DFT results

With rigid-ion Morse (force field), we obtain for TiSnO₄(100) (space group I4̄m2, no. 119) (7.7 Å film) an E_surf of 1.67 J/m2.
Calculations on CoNi₂ (space group P3̄m1, no. 164) with SevenNet-0 (machine-learned potential) yield a cell volume per atom of 10.9 Å³ per atom.
With rev-vdW-DF2, we obtain for a freestanding sheet of boron nitride (space group P6̄m2, no. 187) (1 layer) a computed band gap of 4.38 eV. Measurements on BN (P-6m2) find an optical gap of 6.15 eV (nanostructure, 1 layer, 4 K, deep-UV reflectance contrast).
Calculations on ZrTiSi₂ (space group P2₁/m, no. 11) with r2SCAN meta-GGA yield an a-axis length of 5.169 Å, a unit-cell parameter b of 3.712 Å, a c-axis length of 6.793 Å and a lattice angle β of the conventional cell of 91.21 degrees.
Calculations on Nowotny–Juza lithium zinc nitride with GGA-PBEsol yield an a-axis length of 4.859 Å, a density ρ of 4.997 g/cm³, a mean nearest-neighbor separation of 2.104 Å and a shortest interatomic distance of 2.104 Å. In experiments on it, a = 4.877 Å (C1_b, ordered) and the density is 4.61 g/cm³ (antifluorite type).
Calculations on I substituting for S (site 4 of 4) in MoSSe (space group Cm) (1 in 8) with PBE+D3(BJ) yield a substitutional energy of 1.83 eV.
Calculations on a neutral Ge-on-Sn antisite in SnSiGe2 (space group P-4m2) (32-atom cell, from the pure elements) with r2SCAN meta-GGA yield an E_f of -0.14 eV.
With revPBE, we obtain for delafossite copper indium oxide(112̄0) (8.3 Å film) an electron affinity (EA) of 3.90 eV.
With DFT-LDA, we obtain for MgHfTiO₅ (space group Amm2, no. 38) (remark: doubtful: it includes the strain energy of another functional's geometry) a formation energy per atom of -3.46 eV/atom.
Calculations on BaSrO₂(110) (space group P4/mmm, no. 123) (10.9 Å film) with HSE06@PBE yield a VBM depth below vacuum of 4.27 eV.
With PET-OMat-S (machine-learned potential), we obtain for NbV₂B₃ (space group I4/mmm, no. 139) a cell volume per atom of 10.8 Å³ per atom.
Calculations on ZrHfTi₂O₈ (space group Pm, no. 6) with DFT-LDA yield a Ti–neighbour distance averaged over the 5 closest atoms of 1.897 Å and a Hf–neighbour distance averaged over the 5 closest atoms of 1.989 Å.